crystal, space group, case, functional, remark, calculated energy band gap [eV], experiment
InSbO₃, R3̄, "isolated sheet, 2 ML", HSEsol, -, 4.2, -
La₂SnSe₅, Pbam, "(100) surface plane, slab thickness = 8.1 Å", DFT-r2SCAN, -, 0.8, bulk La2SnSe5 (phase not stated): optical gap 1.65 eV
Ag₂Cu₃, -, "(101) thin film, ca. 8 Å thick, outermost silver exchanged for iridium", SG4, -, 0.0, -
TaSnSSe₃, Pm, "isolated sheet, 2 ML", HSE06+D3(BJ), -, 0.0, -
Y₂Au₂SiGe, Cm, -, DFT (LDA), -, 0.0, -
EuFe₂Si₂, I4/mmm, "(101) surface plane, slab thickness = 10.9 Å", DFT-HSE06, -, 0.0, -
Sr₂Cu, I4/mcm, "(101) surface plane, slab thickness = 5.1 Å", rev-vdW-DF2, -, 0.0, -
Mn₂ZrWO₈, Cmmm, "(010) surface plane, slab thickness = 7.0 Å", HSEsol, not the ground state, 2.9, -
Mg₂BiN, R3̄m, "(112̄0) surface plane, slab thickness = 4.9 Å", DFT-HSE06, -, 0.0, -
BiInS₃, Pnma, "(001) surface plane, slab thickness = 13.0 Å", r2SCAN+SOC, -, 1.6, "BiInS3 (Pnma): band gap 1.3 eV (film, 500 nm, optical absorption)"
CuGeO3, P21/c, -, HISS, -, 4.4, "CuGeO3 (Pmma): optical gap 3.5 eV (roughly, at an unstated temperature, from the absorption edge)"
InGa2P2Sb, Imm2, "(010) surface, 8.2 Å film", DFT-HSE06, -, 0.8, -